| Crystal | Space group | System | Method | Volume [Å³/atom] | experiment |
|---|---|---|---|---|---|
| FeGa2Se4 | P-42m | - | DFT (r2SCAN) | 24.2 | - |
| monoclinic Cs₃GaO₃ | P2₁/c, no. 14 | - | DFT (r2SCAN) | 23.3 | - |
| trigonal Ti₂NbO₆ | P3̄1m, no. 162 | - | DFT (r2SCAN) | 10.6 | - |
| La3NS3 | Pnma | - | r²SCAN+D4 | 24.0 | - |
| LiB | P63/mmc | - | DFT (r2SCAN) | 10.9 | - |
| tetragonal YZrGe | I4/mmm, no. 139 | - | DFT (r2SCAN) | 23.0 | - |
| monoclinic KNH₂ | P2₁/m, no. 11 | - | r²SCAN+rVV10 | 12.7 | volume = 13.86 Å³/atom (diffraction) |
| triclinic RuMo₇(P₂O₇)₈ | P1̄, no. 2 | - | r²SCAN+U | 12.9 | - |
| B2 ZrPd | Pm-3m | - | DFT (LDA) | 17.6 | - |
| monoclinic Ir₂S₇ | P2₁/m, no. 11 | - | r²SCAN+rVV10 | 19.6 | - |
| cubic Ba₂CaTeO₆ | Fm3̄m, no. 225 | - | hybrid DFT (HSE06) | 14.8 | - |
| NiAs-type ScTe | - | - | DFT-PBEsol | 24.5 | - |
| trigonal Ta₂NbS₆ | P3̄1m, no. 162 | - | vdW-DF-cx | 18.7 | - |
| tetragonal Ag₂BeGeSe₄ | I4̄, no. 82 | - | r²SCAN+rVV10 | 22.7 | - |
| tetragonal Ba₄Bi₂O | I4mm, no. 107 | - | hybrid DFT (HSE06) | 37.7 | - |
| trigonal Sc₂N | P3̄m1, no. 164 | no spin | r²SCAN+rVV10 | 16.1 | - |
| monoclinic La₂₈Pd₁₁Pt | Cm, no. 8 | - | DFT (r2SCAN) | 30.8 | - |
| strontianite (SrCO₃) | - | no spin | DFT (r2SCAN) | 12.9 | SrCO3 (Pnma): volume = 12.76 Å³/atom (diffraction) |
| rhombohedral CdGa₄Sb₄Se | R3m, no. 160 | - | DFT (r2SCAN) | 28.9 | - |
| orthorhombic SrI₂ | Pbca, no. 61 | - | DFT (r2SCAN) | 42.7 | volume = 41.45 Å³/atom (diffraction) |
| β-In₂Se₃ | R3̄m, no. 166 | - | rev-vdW-DF2 | 25.5 | volume = 27.85 Å³/atom (diffraction) |
| monoclinic Cd₂Si₂BiP₃ | C2, no. 5 | - | r²SCAN+rVV10 | 23.5 | - |
| Tb(SeO3)F | P21/m | - | DFT (r2SCAN) | 16.9 | - |
| Na2AsS3 | C2/m | - | hybrid DFT (HSE06) | 24.4 | - |
| rhombohedral MnCo₂Al₄ | R3̄m, no. 166 | - | DFT (r2SCAN) | 13.2 | - |
| MgSnP2 | I-42d | - | HSE06+D3 | 24.0 | - |
| monoclinic Ti₂FeSi₂ | C2/m, no. 12 | - | DFT (r2SCAN) | 14.0 | - |
| rhombohedral Mo₇Cr | R3̄m, no. 166 | - | DFT (r2SCAN) | 15.3 | - |
| orthorhombic Tm₂Ni₂Pb | Cmmm, no. 65 | - | DFT (r2SCAN) | 19.9 | - |
| Y4Ge5Si2 | C2221 | - | DFT (r2SCAN) | 20.8 | - |
| tetragonal La₂Ni₄GeSb₃ | P4̄m2, no. 115 | - | DFT (r2SCAN) | 19.4 | - |
| Zn2TaN3 | Cmc21 | - | hybrid DFT (HSE06) | 12.7 | - |